First-principles data

## rock-salt NaBr [Fm-3m], (001) surface, 6.0 Å film
r2SCAN results
remark: doubtful: it includes the strain energy of another functional's geometry
surface energy γ: 0.17 J/m^2
expt.: surface energy = 0.178 J/m² ((001) face, extrapolated to 0 K, cleavage or contact angle)

## wurtzite gallium phosphide
GLLB-SC results
theoretical Eg (direct): 2.246 eV
expt.: GaP (P63mc): band gap = 2.19 eV (nanostructure, film, 10 K, photoluminescence excitation)

## cadmium telluride, (110) thin film, thickness ≈ 9 Å, S substituted for the outermost Te
PBE results
E_vac − E_CBM: 4.46 eV

## Au-Al-Ga compound Au4Al5Ga3 [P-43m], neutral gallium on the gold site, 24-atom cell, chemical potentials of the pure elements
SevenNet-0 (machine-learned potential) results
formation energy: 1.08 eV